Ba2AuN (space group R-3m) | HLE16 (remark: doubtful) | electron band mass: 0.39 m_0
H4Rb4SSe2Te (space group Cm, #8) | optB88-vdW | V/N: 29.3 Å³/atom
SeTeV (space group C2/m, #12) | DFT (PBEsol) | calculated density: 6.411 g/cm3 | mean nearest-neighbour (NN) spacing: 2.532 Å | lattice parameter a: 14.39 Å | lattice parameter b: 3.377 Å | unit-cell edge length c: 5.882 Å | lattice parameter β (conventional cell): 111.0 deg
AsCdInS (space group R3m, #160) | DFT (r2SCAN) | V/N: 27.1 Å³/atom
tetragonal Pt2Si, -1.2% biaxial strain in the (100) plane | DFT (r2SCAN) | unit-cell edge length c: 5.893 Å | calculated density: 15.14 g/cm3 | mean nearest-neighbour (NN) spacing: 2.447 Å | shortest Si nearest-neighbour distance: 2.447 Å | largest Si–ligand distance in the first coordination shell: 2.479 Å | out-of-plane strain normal to (100): 1.424 % [measured: unstrained Pt2Si (α, ZrH2 type, I4/mmm): density = 15.196 g/cm³ (at 34 at.% Si, X-ray density); unstrained Pt2Si (I4/mmm): a = 3.948, c = 5.963 Å (diffraction)]
Nb2Pt (space group I4/mcm), +0.8% biaxial strain in the (001) plane | hybrid DFT (HSE06) | lowest Γ-point phonon frequency excluding acoustic modes (imaginary reported as negative): 94.84 1/cm
Ga2AlNP2 (space group I-4m2) | DFT (PBEsol) | harmonic mean of the directional hole effective masses: 0.258 m_0 | VRH shear modulus G: 56.28 GPa | polycrystalline Young's modulus (Hill): 143.5 GPa | elastic modulus C11: 196.3 GPa | elastic modulus C12: 43.42 GPa
Al5Ga2P4Sb3 (space group R3m, #160), +4.5% biaxial strain in the (11-20) plane | hybrid DFT (HSE06) | V/N: 25.7 Å³/atom
AsGa3InN3 (space group Cm, #8) | DFT (LDA) | V/N: 14.5 Å³/atom
Lu3MgY2 (space group P4/mmm, #123) | DFT (r2SCAN) | V/N: 29.6 Å³/atom
CoTa2 (space group I4/mcm, #140) | vdW-DF3-opt2 | DOS near EF (about ±0.4 eV): 0.918 states/eV per atom
Zn5Se2Te3 (space group I-4m2) | DFT (r2SCAN) | harmonic mean of the directional hole effective masses: 0.250 m_0
MoSi8TiW2 (space group Pmmm, #47) | PET-OMat-S (machine-learned potential) | enthalpy of formation: -0.39 eV per atom
Ag3Cs3P2 (space group R-3m, #166) | PET-OMAD-S (machine-learned potential) | VRH shear modulus G: 8.99 GPa | polycrystalline Young's modulus (Hill): 23.73 GPa | elastic modulus C11: 34.94 GPa | elastic modulus C12: 9.90 GPa | elastic modulus C13: 16.99 GPa | elastic modulus C33: 44.89 GPa
Al3NiRu2 (space group P-3m1, #164), +3% biaxial strain in the (0001) plane | hybrid DFT (HSE06) | DOS near EF (about ±0.2 eV): 0.188 states/eV per atom | strain-induced change in total energy: 29.77 meV atom⁻¹ | mean in-plane stress (negative in compression): 12.03 GPa
antiperovskite Co4N, +3% biaxial strain in the (111) plane | DFT (r2SCAN) | V/N: 10.5 Å³/atom